Task: estimate the HSE06 result for BeS3Te2Zn4 (R3m) (+1% (10-10) biaxial strain) (remark: without LO-TO splitting).
Answer: highest zone-center phonon frequency 511 cm-1

Q: What does r²SCAN give for L12 Pt3Sn (Pm-3m) (+1% biaxial strain in the (111) plane, other dimensions held) (remark: without LO-TO splitting)?
A: The highest zone-center phonon frequency is 162 cm-1.

Q: What does PBEsol give for Al4NbTi3 (C2) (remark: without LO-TO splitting)?
A: The highest zone-center phonon frequency is 383 cm-1.

Task: estimate the PBEsol+D3 result for CdHgZn2Te4 (P-4m2) (remark: without LO-TO splitting).
Answer: highest zone-center phonon frequency 209 cm-1

Task: estimate the r²SCAN result for AlGePSr2 (P21/m) (remark: without LO-TO splitting).
Answer: highest zone-center phonon frequency 352 cm-1

Task: estimate the HSE06+D3 result for BrCl3Sn (Pmn21) (pressurized to 3 GPa) (remark: without LO-TO splitting).
Answer: highest zone-center phonon frequency 398 cm-1

Q: What does r²SCAN give for C3Si4Sn3 (R3m) (+1% (0001) biaxial strain) (remark: doubtful: the k-mesh, or the interpolation on it, may be too coarse; without LO-TO splitting)?
A: The highest zone-center phonon frequency is 818 cm-1.

Task: estimate the MACE-MPA-0 (machine-learned potential) result for O5Os2 (C2/m) (remark: without LO-TO splitting).
Answer: highest zone-center phonon frequency 847 cm-1

Task: estimate the r²SCAN result for B2 RuV (remark: doubtful; without LO-TO splitting).
Answer: highest zone-center phonon frequency 70 cm-1

Q: What does PBEsol give for BrCIN2Sr2 (Cm) (in the Ba2CN2BrI lattice) (remark: without LO-TO splitting)?
A: The highest zone-center phonon frequency is 1973 cm-1.

Q: What does HSE06 give for w-BN (P63mc) (+3.38% shear strain between [1-100] and [11-20]) (remark: without LO-TO splitting)?
A: The highest zone-center phonon frequency is 1159 cm-1.
As measured, unstrained BN (hexagonal, AA' stacking, P63/mmc) has a highest zone-centre phonon of 1367 cm⁻¹ (infrared spectroscopy).

Task: estimate the r²SCAN result for In2NP (P3m1) (pressurized to 1.5 GPa) (remark: without LO-TO splitting).
Answer: highest zone-center phonon frequency 548 cm-1

Q: What does PBEsol give for alpha-cristobalite SiO2 (P41212) (-1% biaxial strain in the (100) plane) (remark: without LO-TO splitting)?
A: The highest zone-center phonon frequency is 1182 cm-1.
As measured, unstrained SiO2 (P41212) has a highest zone-centre phonon of 1196 cm⁻¹ (powder, infrared spectroscopy).

Q: What does optB86b-vdW give for CsIrS2 (P-3m1) (remark: without LO-TO splitting)?
A: The highest zone-center phonon frequency is 335 cm-1.

Task: estimate the PBEsol result for GeNbRh (F-43m) (+0.5% axial strain in the [110] direction) (remark: without LO-TO splitting).
Answer: highest zone-center phonon frequency 248 cm-1

Q: What does PBEsol give for CoNi2Ga3 (P4/mmm) (at 2 GPa) (remark: without LO-TO splitting)?
A: The highest zone-center phonon frequency is 243 cm-1.

Task: estimate the PBEsol result for Ag2Cs2S4Ti (C222) (remark: without LO-TO splitting).
Answer: highest zone-center phonon frequency 409 cm-1

Q: What does r²SCAN give for PPtSr (P-6m2) (remark: without LO-TO splitting)?
A: The highest zone-center phonon frequency is 302 cm-1.

Task: estimate the r²SCAN+D3(BJ) result for Hf2S6Ti (P-3m1) (remark: without LO-TO splitting).
Answer: highest zone-center phonon frequency 356 cm-1

Task: estimate the MACE-MPA-0 (machine-learned potential) result for NS3Y4 (Cmmm) (remark: without LO-TO splitting).
Answer: highest zone-center phonon frequency 335 cm-1

Q: What does rVV10 give for BrF5 (bromine(V) fluoride) (Cmc21) (pressurized to 1.5 GPa) (remark: without LO-TO splitting)?
A: The highest zone-center phonon frequency is 616 cm-1.

Task: estimate the PET-MAD-S 1.6 (machine-learned potential) result for ordered Cd0.8Zn0.2Se0.2Te0.8 (I-4m2) (-2.25% biaxial strain in (001), no Poisson relaxation) (remark: without LO-TO splitting).
Answer: highest zone-center phonon frequency 196 cm-1

Task: estimate the PBEsol result for CaO (calcia) (P42/mnm) (remark: without LO-TO splitting).
Answer: highest zone-center phonon frequency 487 cm-1
In the lab, CaO (Fm-3m) shows a highest zone-centre phonon of 311 cm⁻¹.

Task: estimate the HSE06 result for La5TiIn2N2 (I4/mmm) (remark: without LO-TO splitting).
Answer: highest zone-center phonon frequency 512 cm-1